Computed values

2H-SiGe by PET-OMat-S (machine-learned potential) → polycrystalline shear modulus in the Voigt-Reuss-Hill approximation 51.93 GPa, E_Hill 125.4 GPa, C11 146.5 GPa, C12 43.28 GPa, C13 23.79 GPa, C33 168.9 GPa
TiNbCu₄Al₂ (No. 25) by PET-OMat-S (machine-learned potential) → polycrystalline shear modulus in the Voigt-Reuss-Hill approximation 53.43 GPa, E_Hill 140.5 GPa
TaCoCuAl (No. 99) by PET-OMat-S (machine-learned potential) → polycrystalline shear modulus in the Voigt-Reuss-Hill approximation 73.69 GPa, E_Hill 192.6 GPa, C11 233.3 GPa, C12 120.3 GPa, C13 143.6 GPa, C33 215.9 GPa
lonsdaleite Si by PET-OMAD-S (machine-learned potential) → polycrystalline shear modulus in the Voigt-Reuss-Hill approximation 49.81 GPa, E_Hill 125.1 GPa, total energy with respect to the diamond structure 2.07 meV/atom, Poisson's ratio (Voigt–Reuss–Hill average) 0.256, H_V (empirical estimate) 7.521 GPa, polycrystalline P-wave velocity 8.076 km s⁻¹ [experimental value: Si (Fd-3m): shear modulus = 65.97 GPa (298 K, quasi-isotropic), Young's modulus = 160 GPa (300 K, nominal value), microindentation hardness = 1150 kgf/mm², longitudinal speed of sound = 9 km/s (293 K); Si (cubic, Fd-3m): Poisson's ratio = 0.28]
TiTaW₂Co₁₂ (No. 38) by PET-OMat-S (machine-learned potential) → polycrystalline shear modulus in the Voigt-Reuss-Hill approximation 127.0 GPa, E_Hill 320.4 GPa, Poisson's ratio (Voigt–Reuss–Hill average) 0.262, polycrystalline P-wave velocity 5.820 km s⁻¹, v_t (polycrystal) 3.306 km s⁻¹, Debye temperature from elastic constants 482.7 K
Cu₂S (No. 63) by r²SCAN+D3(BJ) → polycrystalline shear modulus in the Voigt-Reuss-Hill approximation 24.39 GPa, E_Hill 64.66 GPa, Poisson's ratio (Voigt–Reuss–Hill average) 0.326, polycrystalline P-wave velocity 4.088 km s⁻¹, v_t (polycrystal) 2.079 km s⁻¹, Debye temperature from elastic constants 277.5 K [experimental value: Cu2S (phase not stated): Debye temperature = 145 K]
TiH₂ (No. 139), at the lattice parameters of ZrH₂ by SevenNet-l3i5 (machine-learned potential) → polycrystalline shear modulus in the Voigt-Reuss-Hill approximation 31.09 GPa, E_Hill 78.95 GPa, C11 111.3 GPa, C12 56.43 GPa, C13 29.36 GPa, C33 78.61 GPa
SrHCl (No. 194) by PBEsol → polycrystalline shear modulus in the Voigt-Reuss-Hill approximation 25.80 GPa, E_Hill 63.24 GPa, C11 82.39 GPa, C12 24.17 GPa, C13 23.74 GPa
ZrGeN₂ (No. 123) by MACE-MPA-0 (machine-learned potential) → polycrystalline shear modulus in the Voigt-Reuss-Hill approximation 48.83 GPa, E_Hill 132.2 GPa, C11 302.7 GPa, C12 95.75 GPa, C13 86.06 GPa, C33 232.3 GPa
CoAg₂Cu₂ (No. 160) by EAM (force field) → polycrystalline shear modulus in the Voigt-Reuss-Hill approximation 36.85 GPa, E_Hill 100.8 GPa, C11 189.2 GPa, C12 99.09 GPa, C13 89.00 GPa, C33 206.4 GPa
InP (No. 186), at the lattice parameters of InAs by AM05 → polycrystalline shear modulus in the Voigt-Reuss-Hill approximation 29.40 GPa, E_Hill 69.11 GPa, C11 78.88 GPa, C12 18.26 GPa, C13 9.57 GPa, C33 86.81 GPa [experimental value: unstrained InP (F-43m): shear modulus = 33 GPa; unstrained InP (zincblende, F-43m): Young's modulus = 93.8 GPa (isotropic polycrystal average)]
HfNbAlC (P3m1) by SevenNet-l3i5 (machine-learned potential) → polycrystalline shear modulus in the Voigt-Reuss-Hill approximation 68.78 GPa, E_Hill 178.8 GPa, max. Γ phonon freq. (computed cell) 573.9 1/cm, relative energy vs. P3̄m1 ordering -10.47 meV/atom, Poisson's ratio (Voigt–Reuss–Hill average) 0.299, polycrystalline P-wave velocity 5.420 km s⁻¹
Al4NPAs2 (I-4) by GFN1-xTB (tight binding) → polycrystalline shear modulus in the Voigt-Reuss-Hill approximation 35.12 GPa, E_Hill 91.01 GPa, C11 108.7 GPa, C12 58.14 GPa, C13 59.35 GPa, C33 97.85 GPa
Zn₄ZrP₂As₂ (No. 123) by MACE-MPA-0 (machine-learned potential) → polycrystalline shear modulus in the Voigt-Reuss-Hill approximation 27.83 GPa, E_Hill 74.58 GPa, C11 120.6 GPa, C12 47.48 GPa, C13 55.99 GPa, C33 141.4 GPa
ScRuNi₂O₆ (No. 146) by PET-OMat-S (machine-learned potential) (remark: not the ground state) → polycrystalline shear modulus in the Voigt-Reuss-Hill approximation 74.85 GPa, E_Hill 196.0 GPa, C11 271.2 GPa, C12 131.3 GPa, C13 123.1 GPa, C33 247.5 GPa
AgNiP (Pnma) by PET-OMat-S (machine-learned potential) → polycrystalline shear modulus in the Voigt-Reuss-Hill approximation 15.25 GPa, E_Hill 43.97 GPa, Poisson's ratio (Voigt–Reuss–Hill average) 0.442, polycrystalline P-wave velocity 4.331 km s⁻¹, v_t (polycrystal) 1.401 km s⁻¹, Debye temperature from elastic constants 196.7 K
cuprite-type Au₂O by r2SCAN → polycrystalline shear modulus in the Voigt-Reuss-Hill approximation 4.99 GPa, E_Hill 14.76 GPa, C11 120.0 GPa, C12 111.8 GPa, C44 5.70 GPa
InGaAl2O6 (Cm) by MACE-MPA-0 (machine-learned potential) → polycrystalline shear modulus in the Voigt-Reuss-Hill approximation 45.97 GPa, E_Hill 124.4 GPa, Poisson's ratio (Voigt–Reuss–Hill average) 0.353, polycrystalline P-wave velocity 6.369 km s⁻¹, v_t (polycrystal) 3.035 km s⁻¹, Debye temperature from elastic constants 455.2 K
SbPbPO₆ (No. 149) by MACE-MPA-0 (machine-learned potential) → polycrystalline shear modulus in the Voigt-Reuss-Hill approximation 51.46 GPa, E_Hill 133.0 GPa, C11 244.9 GPa, C12 110.1 GPa, C13 47.62 GPa, C33 131.8 GPa
diamond-cubic Ge (Fd-3m) by Tersoff (force field) → polycrystalline shear modulus in the Voigt-Reuss-Hill approximation 57.92 GPa, E_Hill 138.5 GPa, C11 138.3 GPa, C12 44.64 GPa, C44 66.79 GPa, Poisson's ratio (Voigt–Reuss–Hill average) 0.196 [experimental value: shear modulus = 54.5 GPa (isotropic aggregate from single-crystal elastic constants), Young's modulus = 131.6 GPa (isotropic aggregate from single-crystal data), C11 = 128.9 GPa (single crystal, 300 K), C12 = 48.8 GPa (single crystal, 298 K), C44 = 67.1 GPa (single crystal, 298 K), Poisson's ratio = 0.278 (cubic)]
ScInN₂ (No. 59) by PET-OMat-S (machine-learned potential) → polycrystalline shear modulus in the Voigt-Reuss-Hill approximation 101.1 GPa, E_Hill 254.8 GPa, Poisson's ratio (Voigt–Reuss–Hill average) 0.261, polycrystalline P-wave velocity 7.011 km s⁻¹, v_t (polycrystal) 3.990 km s⁻¹, Debye temperature from elastic constants 572.3 K
Pd (No. 225) by EAM (force field) → polycrystalline shear modulus in the Voigt-Reuss-Hill approximation 49.35 GPa, E_Hill 136.5 GPa, C11 232.7 GPa, C12 175.7 GPa, C44 71.25 GPa, Poisson's ratio (Voigt–Reuss–Hill average) 0.383 [experimental value: shear modulus = 44.1 GPa (polycrystal, 293 K), Young's modulus = 123 GPa (polycrystal, 293 K), C11 = 227.1 GPa (single crystal, 300 K), C12 = 173 GPa (single crystal, 298 K), C44 = 71.73 GPa (fcc, single crystal, 300 K, adiabatic), Poisson's ratio = 0.39 (polycrystal, 295 K)]
In₅Al₂P₂As₅ (No. 160) by MACE-MPA-0 (machine-learned potential) → polycrystalline shear modulus in the Voigt-Reuss-Hill approximation 24.88 GPa, E_Hill 65.70 GPa, C11 101.9 GPa, C12 43.70 GPa, C13 36.60 GPa, C33 111.9 GPa
SrHgPI (No. 25) by PBE → polycrystalline shear modulus in the Voigt-Reuss-Hill approximation 12.77 GPa, E_Hill 31.97 GPa, Poisson's ratio (Voigt–Reuss–Hill average) 0.252, polycrystalline P-wave velocity 2.721 km s⁻¹, v_t (polycrystal) 1.567 km s⁻¹
AuInO₂ (No. 166) by MACE-MPA-0 (machine-learned potential) → polycrystalline shear modulus in the Voigt-Reuss-Hill approximation 37.25 GPa, E_Hill 100.2 GPa, C11 144.1 GPa, C12 66.53 GPa, C13 84.54 GPa, C33 249.9 GPa
PtCoGeSi (No. 99) by PET-OMat-S (machine-learned potential) → polycrystalline shear modulus in the Voigt-Reuss-Hill approximation 55.48 GPa, E_Hill 150.4 GPa, C11 191.6 GPa, C12 158.4 GPa, C13 149.4 GPa, C33 288.7 GPa
Cd₆S₂Se₃Te (No. 156) by LDA → polycrystalline shear modulus in the Voigt-Reuss-Hill approximation 15.64 GPa, E_Hill 43.03 GPa, C11 79.00 GPa, C12 49.53 GPa, C13 42.42 GPa, C33 91.24 GPa
BaO₂ (No. 139), at the lattice parameters of SrO₂ by PBE → polycrystalline shear modulus in the Voigt-Reuss-Hill approximation 45.16 GPa, E_Hill 122.2 GPa, C11 252.6 GPa, C12 200.1 GPa, C13 51.18 GPa, C44 18.13 GPa
zinc-blende AlAs (F-43m) by GFN1-xTB (tight binding) → polycrystalline shear modulus in the Voigt-Reuss-Hill approximation 27.43 GPa, E_Hill 72.39 GPa, C11 89.59 GPa, C12 55.36 GPa, C44 37.64 GPa, Poisson's ratio (Voigt–Reuss–Hill average) 0.319 [experimental value: shear modulus = 44 GPa, Young's modulus = 116 GPa, C11 = 119.9 GPa (zincblende), C12 = 57.2 GPa (zinc blende, 300 K), C44 = 57.2 GPa (zinc blende, 300 K), Poisson's ratio = 0.26 (zincblende)]
TiAl₃ (No. 139), at the lattice parameters of ZrAl₃ by PET-OMat-S (machine-learned potential) → polycrystalline shear modulus in the Voigt-Reuss-Hill approximation 50.99 GPa, E_Hill 122.8 GPa, C11 136.6 GPa, C12 42.07 GPa, C13 33.27 GPa, C33 132.5 GPa [experimental value: unstrained TiAl3 (tI8, I4/mmm): shear modulus = 93 GPa (polycrystal, average of single-crystal constants), Young's modulus = 215.7 GPa (polycrystal, average of single-crystal constants)]
MgHgZn₃S₅ (No. 160) by PET-MAD-S 1.6 (machine-learned potential) → polycrystalline shear modulus in the Voigt-Reuss-Hill approximation 24.78 GPa, E_Hill 66.09 GPa, C11 98.61 GPa, C12 50.77 GPa, C13 43.47 GPa, C33 124.3 GPa
BaPbSn₂O₆ (No. 123) by MACE-MPA-0 (machine-learned potential) → polycrystalline shear modulus in the Voigt-Reuss-Hill approximation 79.00 GPa, E_Hill 198.8 GPa, C11 241.8 GPa, C12 85.84 GPa, C13 82.47 GPa, C33 248.3 GPa